First-principles data

r²SCAN run on Zr2Ru5SiB2 (P4/mbm) finished: mean linear thermal expansion at 300 K in the full quasi-harmonic approximation by r2SCAN = 7.4 10⁻⁶/K, share of the positive part of the expansion at 300 K that modes with a negative Grüneisen parameter cancel, by r2SCAN = 0.00 %
r²SCAN run on cubic HoIn (#221) finished: mean linear thermal expansion at 300 K in the full quasi-harmonic approximation by r2SCAN = 16.2 10⁻⁶/K, share of the positive part of the expansion at 300 K that modes with a negative Grüneisen parameter cancel, by r2SCAN = 0.00 %
r2SCAN+rVV10 run on CuAu-ordered GaSb0.5As0.5 finished: mean linear thermal expansion at 300 K in the full quasi-harmonic approximation by r2SCAN = 6.7 10⁻⁶/K, share of the positive part of the expansion at 300 K that modes with a negative Grüneisen parameter cancel, by r2SCAN = 11 %
r²SCAN run on monoclinic SrLaMgRuO6 (#7) finished: mean linear thermal expansion at 300 K in the full quasi-harmonic approximation by r2SCAN = 8.3 10⁻⁶/K, share of the positive part of the expansion at 300 K that modes with a negative Grüneisen parameter cancel, by r2SCAN = 0.00 %
r²SCAN run on B2 nickel monoaluminide finished: mean linear thermal expansion at 300 K in the full quasi-harmonic approximation by r2SCAN = 12.0 10⁻⁶/K, share of the positive part of the expansion at 300 K that modes with a negative Grüneisen parameter cancel, by r2SCAN = 0.00 %; vs expt.: linear thermal expansion coefficient = 13.5 10⁻⁶/K (polycrystal, 293 to 473 K, push-rod dilatometry)
r²SCAN run on melilite-type strontium magnesium disilicate finished: mean linear thermal expansion at 300 K in the full quasi-harmonic approximation by r2SCAN = 9.4 10⁻⁶/K, share of the positive part of the expansion at 300 K that modes with a negative Grüneisen parameter cancel, by r2SCAN = 0.00 %
r²SCAN run on tetragonal Zr3Se (#86) finished: mean linear thermal expansion at 300 K in the full quasi-harmonic approximation by r2SCAN = 9.7 10⁻⁶/K, share of the positive part of the expansion at 300 K that modes with a negative Grüneisen parameter cancel, by r2SCAN = 0.00 %
r²SCAN run on α-tantalum hemicarbide (#164) finished: mean linear thermal expansion at 300 K in the full quasi-harmonic approximation by r2SCAN = 4.5 10⁻⁶/K, share of the positive part of the expansion at 300 K that modes with a negative Grüneisen parameter cancel, by r2SCAN = 0.00 %; vs expt.: linear thermal expansion coefficient = 7.8 10⁻⁶/K
r²SCAN run on HfSiO4 (I41/amd) finished: mean linear thermal expansion at 300 K in the full quasi-harmonic approximation by r2SCAN = 2.8 10⁻⁶/K, share of the positive part of the expansion at 300 K that modes with a negative Grüneisen parameter cancel, by r2SCAN = 15 %; vs expt.: linear thermal expansion coefficient = 2.77 10⁻⁶/K (polycrystal, 298 K, high-temperature XRD)